[HSE06] SrNb2O6 (space group P-3): theoretical direct gap Eg^dir = 5.57 eV, calculated density = 4.73 g cm⁻³, signed distance to the hull of all other phases (positive above) = 7 meV/atom; vs experiment: SrNb2O6 (P21/c): band gap 4.18 eV (powder, UV-vis diffuse reflectance absorption edge); SrNb2O6 (monoclinic, P21/c): density 5.11 g/cm³ (298 K)
[HSE06] B1 SrS: theoretical direct gap Eg^dir = 3.95 eV; vs experiment: smallest direct gap 4.83 eV (NaCl structure, 2 K, at X)
[HSE06] rhombohedral GeSb2Se3S (space group R3m, rhombohedral): theoretical direct gap Eg^dir = 0.68 eV
[HSE06] tetragonal InCsBr2 (space group P4/mmm, tetragonal): theoretical direct gap Eg^dir = 2.55 eV